r²SCAN predicts that Cs3KRb2O6 (space group Imm2) has a theoretical E_gap of 2.2 eV.
r²SCAN gives PrAg7O12 (space group Im-3) (+0.75% uniaxial strain along [110]) a near-Fermi-level density of states (DOS, window half-width ≈ 0.4 eV) of 0.312 states/eV per atom, a strain energy Es of 0.256 meV per atom and a uniaxial tensile stress (negative in compression) of 0.980 GPa.
PET-OMat-S (machine-learned potential) predicts that Nb3Ta5 (space group Im-3m, No. 229) has a shear modulus (VRH average) of 23.73 GPa, a Young's modulus (Voigt–Reuss–Hill average) of 68.17 GPa, a c11 of 225.1 GPa, a c12 of 155.6 GPa, a c44 of 18.30 GPa and a Poisson's ratio (Hill) of 0.436.
HSE predicts that CaSb2Sc (space group I4/mmm, No. 139) (under biaxial strain of +3.6% in the (001) plane, other dimensions fixed) has a theoretical E_gap of 0.0 eV.
HSE predicts that Ca4Ga2GeIr4Si (space group I4mm, No. 107) has a formation energy per atom of -0.8 eV/atom.
r²SCAN gives As5Ga6N2Sb (space group Cm, No. 8) a crystallographic density Dx of 5.615 g/cm³, an average distance from each atom to its closest neighbor of 2.286 Å, a lattice parameter a of 12.40 Å, a cell parameter along the b axis of 3.780 Å, a length of lattice vector c of 11.90 Å and a lattice angle β of the conventional cell of 91.88 deg.
WC gives Cd2S3SeSn2 (space group Pmm2, No. 25) (in the Pb2Cd2S3Se lattice) a theoretical minimum direct band gap of 0.464 eV.
r²SCAN gives C2CdMgN4 (space group R-3m, No. 166) a volume of 12 A^3/atom.
HSE gives MgP2Pb (space group I-42d, No. 122) (+2.4% [001] uniaxial strain, lateral dimensions fixed) an average distance from each atom to its closest neighbor of 2.580 Å, a shortest Pb nearest-neighbour distance of 2.619 Å and a d_max from Pb to its first coordination shell of 2.619 Å.
vdW-DF-C09 gives Ag2CuAl2 (space group I4mm) a near-Fermi-level density of states (DOS, window half-width ≈ 0.2 eV) of 0.298 states/eV per atom.
HSE predicts that Ta2Nb3Pd (space group Cmmm) has a bulk modulus K of 194 GPa.
HSEsol gives CaGeHg2 (space group Fm-3m, No. 225) a theoretical E_gap of 0.0 eV.
GGA-PBEsol gives Br5Ca4Sb (space group C2/m, No. 12) (+3% [010] uniaxial strain, lateral dimensions fixed) a mh* (harmonic average over directions) of 0.561 m₀, a strain energy Es of 4.036 meV per atom and a uniaxial tensile stress (negative in compression) of 1.296 GPa.
r²SCAN gives LaCu2BiO2Te2 (space group Cm) a mh* (harmonic average over directions) of 0.575 m₀ and a configurational energy (P4mm ordering taken as zero) of -7.356 meV per atom.
In experiments on unstrained O5Ta2 (Pmmm), the volume is 12.73 Å³/atom (diffraction). CHGNet 0.3.0 (machine-learned potential) predicts that B-O5Ta2 ((100) biaxial strain, ε = -1%) has a volume of 12 A^3/atom.
GGA-PBEsol predicts that Ga5IrU (space group P4/mmm, No. 123) (+1.5% uniaxial deformation along [100]) (remark: without LO-TO splitting) has a highest-frequency Γ mode without LO–TO splitting of 250 cm-1.
optB88-vdW predicts that FeLa3O6 (space group Cmc21, No. 36) (antiferromagnetic order between adjacent (001) planes) has a largest local spin magnetic moment μ_spin of 3.820 μB.
rVV10 predicts that C6F4S4 (space group P21/c, No. 14) has a lowest optical phonon frequency at Γ (imaginary shown as negative) of 38.98 cm-1.
HSE06+D3 predicts that C2F6Se (space group P21/m) (remark: doubtful: two programs disagree under rev-vdW-DF2) has a lattice parameter a of 5.859 Å, a cell parameter along the b axis of 7.829 Å and a length of lattice vector c of 5.966 Å.
GGA-PBEsol predicts that Al2In3P2Sb3 (space group R3m, No. 160) has a volume of 29 A^3/atom.
r²SCAN gives Br6GeK2 (space group I4/m, No. 87) (remark: doubtful) a mh* (harmonic average over directions) of 1.401 m₀.
rev-vdW-DF2 predicts that Lu2Te3 (space group R-3m, No. 166) has a me* of 0.34 m₀.
r2SCAN-L gives B4Cr3 (space group Immm, No. 71) (at 4 GPa) a near-Fermi-level density of states (DOS, window half-width ≈ 0.2 eV) of 0.643 states/eV per atom.
r²SCAN predicts that Li2Rh3 (space group R-3m, No. 166) (in the Rh3Ni2 lattice) has an average distance from each atom to its closest neighbor of 2.526 Å and an avg. NN distance at the Li site (12 neighbors) of 2.623 Å.
As measured, unstrained SSn (orthorhombic, Pnma) has a hole mass of 0.95 m_e (density-of-states). rSCAN gives SSn (space group P21/m, No. 11) ((001) biaxial strain, ε = -1%) (remark: doubtful: the gap is so narrow that the bands may be inverted) a mh* (harmonic average over directions) of 0.149 m₀.
TPSS gives BrFRb (space group I4/mmm, No. 139) a theoretical E_gap of 2.6 eV.
SevenNet-0 (machine-learned potential) gives Co5Cu2V (space group I4/mmm, No. 139) (remark: without LO-TO splitting) a highest-frequency Γ mode without LO–TO splitting of 233 cm-1.
PBEsol+SOC gives RbMnSe2 (space group I-4m2) a theoretical E_gap of 0.0 eV.
LAK predicts that Al3Co2 (space group P63/mmc, No. 194) (at 6 GPa) has a near-Fermi-level density of states (DOS, window half-width ≈ 0.2 eV) of 0.708 states/eV per atom.
r²SCAN predicts that Sc2Se3 (space group Fddd) (+1.5% uniaxial strain along [001]) has a d_max from Se to its first coordination shell of 2.756 Å and a mean lateral strain ε_lat of -0.334 %.
HSE predicts that Al5As4Sb (space group I-4, No. 82) has a lattice parameter a of 9.123 Å, a length of lattice vector c of 5.773 Å, a crystallographic density Dx of 3.845 g/cm³, an average distance from each atom to its closest neighbor of 2.479 Å, a shortest As nearest-neighbour distance of 2.460 Å and a d_max from As to its first coordination shell of 2.473 Å.
MACE-MPA-0 (machine-learned potential) predicts that Ga2InSb5Y2 (space group I4mm, No. 107) (remark: without LO-TO splitting) has a highest-frequency Γ mode without LO–TO splitting of 171 cm-1.